formula, space group, system, experiment, theory, remark, result
TiTaO4, P21/c, -, -, PBE, -, density 7.056 g/cm³; mean distance to the nearest neighbour 2.009 Å; lattice constant a 5.646 Å; lattice constant b 4.772 Å; lattice constant c 5.657 Å; β of the conventional cell 115.3 °
TlAlSSe, "R3m, rhombohedral", "neutral antisite Al on the Se sublattice, 28 atoms per supercell", -, PBEsol, -, mean outward shift of the defect site's first shell of neighbours 0.176 Å; largest shift of a host atom 0.180 Å
Ga2NAs, "Pmc2_1, orthorhombic", -, -, PBEsol, -, density 5.811 g/cm³; mean distance to the nearest neighbour 2.096 Å; lattice constant a 3.575 Å; lattice constant b 6.231 Å; lattice constant c 5.859 Å; mean distance from Ga to its 2 nearest neighbours 2.012 Å
zinc-blende SiGe(110) surface, "F-43m, cubic", 21.8 Å thick hydrogen-passivated film, -, LDA, -, ionization energy 4.37 eV
tantala(010) surface, "Pmmn, orthorhombic", film thickness 6.5 Å, "bulk Ta2O5 (Amm2): band gap 4.0 eV (powder, diffuse reflectance)", PBE0@PBE, -, calculated smallest direct gap 5.460 eV
TaNbO5, Pm, "Ru substituting for Ta, under +2.4% of biaxial strain in the (001) plane (on the ordered crystal's own axes), 1 in 4", -, PBE, doubtful, calculated widest gap near the Fermi level 0.602 eV
Al2B3P5(010) surface, "Cm, monoclinic", film thickness 6.8 Å, -, PBEsol, -, calculated band gap 0.69 eV
LiSrN, "P4_2/mmc, tetragonal", "neutral vacant N site, 24 atoms per supercell", -, PBE, -, mean outward shift of the defect site's first shell of neighbours 0.120 Å; largest shift of a host atom 0.130 Å
Ta2WReS8, Pmm2, "neutral S vacancy (next to 2 Ta and 1 W), 24-atom cell, from the pure elements", -, MACE-MPA-0 (machine-learned potential), doubtful: it includes the strain energy of another functional's geometry, formation energy 2.64 eV
Bi2Te3-type indium(III) telluride, -, "2D form, layer count 2", -, PBE+D3(BJ), -, work function 5.19 eV
Li2CuGe(110) surface, "F-43m, cubic", film thickness 8.5 Å, -, WC, -, density of states within about 0.2 eV of the Fermi level 0.378 states/eV per atom
LaAsTe, "Pnma, orthorhombic", "Se substitutional on As, 12.5% Se-doped", -, RPBE, -, calculated gap between filled and empty levels 0.000 eV
Ge3Si, Imm2, "(010) surface, 13.1 Å film, hydrogen-capped", -, r2SCAN, -, electron affinity 3.67 eV
HfTi3(110) surface, "P4/mmm, tetragonal", film thickness 6.4 Å, -, MACE-MPA-0 (machine-learned potential), -, surface energy 1.54 J/m²
TaWS2Se2, "P3m1, trigonal", "neutral vacant W site, vs. pure elements, 24 atoms/cell", -, rev-vdW-DF2, -, formation energy 5.00 eV
CdHfCl6, "R3, rhombohedral", "2D form, layer count 2", -, LDA, doubtful: the reference from which the result counts may be unsound, ionization energy 8.14 eV
GeSi3O8, "Cmmm, orthorhombic", "N substitutional on O (site 3 of 3), substituted fraction x = 1/32", -, PBEsol, -, substitution energy 4.62 eV
PbSi5C6, "P3m1, trigonal", "neutral interstitial O atom, 36 atoms per supercell", -, PBE+D3, -, calculated gap between filled and empty levels 0.122 eV
K2LiP, "Cmcm, orthorhombic", -, -, PBE, -, highest zone-centre vibration of the computed cell 513.3 cm⁻¹; shear modulus (Hill average) 9.18 GPa; Young's modulus (Hill average) 23.53 GPa
rhombohedral bismuth, "R-3m, rhombohedral", -, volume 35.38 Å³/atom (diffraction), MACE-MPA-0 (machine-learned potential), -, volume 37.0 Å³ per atom
LaCu2Sn2, P4/nmm, "(100) surface, 4.5 Å film", -, PBE+D3(BJ), doubtful, density of states within about 0.2 eV of the Fermi level 0.371 states/eV per atom
CrFe2, "P-3m1, trigonal", -, -, RPBE, -, density of states within about 0.2 eV of the Fermi level 0.984 states/eV per atom; mean Fermi velocity 3.409 10⁵ m/s; spin polarisation near the Fermi level 17.72 %; largest spin moment on one atom 2.012 μB
WMoO6, Pm, "sheet, 1 layer", -, r2SCAN, doubtful, electron affinity 7.11 eV
α-lithium nitride, -, "Ni substitutional on Li (6-fold site), substituted fraction x = 1/24", -, PET-OMat-S (machine-learned potential), -, substitution energy 1.44 eV